Li2Fe3TeO8 (P63mc), at 3 GPa by SevenNet-0 (machine-learned potential) => atomic volume 10.7 Å^3/atom
Ga2AlN3 (Imm2) by DFT-PBE => lowest Γ-point phonon frequency excluding acoustic modes (imaginary reported as negative) 173.4 1/cm
trigonal Cu$_2$CaSrSb$_2$ (P$\bar{3}$m1, no. 164) by PET-OMat-S (machine-learned potential) => atomic volume 24.9 Å^3/atom
hexagonal NbWS$_4$ (P$\bar{6}$m2, no. 187) by MACE-MPA-0 (machine-learned potential) (remark: doubtful: it includes the strain energy of another functional's geometry) => ΔE$_f$ -0.89 eV per atom
tetragonal VZrC$_2$ (P4/mmm, no. 123), fixed ZrTaC$_2$ cell by DFT-PBEsol => N(E) within ~0.2 eV of E$_F$ 0.539 states/eV per atom, mean magnitude of the group velocity on the Fermi surface 3.642 10⁵ m/s, polarization-averaged intraband plasma energy 4.307 eV, basal-plane Drude plasma energy ħω_p 3.890 eV, Drude plasma energy ħω_p along the c axis 5.039 eV, orientationally averaged ρλ figure of merit 10.92 10⁻¹⁶ Ω m²
orthorhombic PbSi$_2$Ge$_3$ (C222, no. 21) by DFT-PBE => lattice parameter a 5.838 Å, lattice constant b 17.53 Å, cell parameter along the c axis 5.890 Å, ρ$_{calc}$ 5.303 g/cc, mean nearest-neighbour distance 2.495 Å
Mn9Zn7Sb8 (Fm-3m) by DFT-PBE => lattice parameter a 11.95 Å
willemite-II Si$_3$N$_4$, +2% (001) biaxial strain by DFT-PBE => atomic volume 9.9 Å^3/atom; vs observed: unstrained Si3N4 (P63/m): volume = 10.39 Å³/atom (150 K, diffraction)
cubic NbTaNa$_2$O$_6$ (Fm$\bar{3}$m, no. 225) by DFT-PBEsol => B$_0$ 201 GPa
hexagonal KS (P$\bar{6}$2m, no. 189) by PW91 => atomic volume 31.0 Å^3/atom
trigonal Ga$_2$PAs (P3m1, no. 156), fixed Al$_2$PAs cell by DFT (LDA) => calculated minimum direct band gap 0.811 eV; vs observed: GaP0.5As0.5 (alloy, F-43m): smallest direct gap = 2.04 eV (polycrystal, 1e+17 carriers per cm³, 300 K, electroreflectance)
monoclinic Al$_4$PAs$_2$Sb (Pm, no. 6) by PBE+D3(BJ) (remark: doubtful: it includes the strain energy of another functional's geometry) => ΔE$_f$ -0.33 eV per atom
orthorhombic Zn$_2$Hg$_2$CdS$_5$ (Imm2, no. 44), +0.75% (010) biaxial strain by PET-MAD-S 1.6 (machine-learned potential) => atomic volume 23.3 Å^3/atom
ZrTiO4 (Pmn21), -1% biaxial strain in the (001) plane by DFT (LDA) => hole effective mass m$_h$* harmonically averaged over directions 3.528 m0
orthorhombic AgNaTe (Pnma, no. 62), at 8 gigapascals by DFT-r2SCAN => atomic volume 21.6 Å^3/atom
tetragonal GaLaBaO$_4$ (I4mm, no. 107), -3% strain applied along the [001] axis by DFT-PBE (remark: without LO-TO splitting) => top zone-centre optical mode 530 1/cm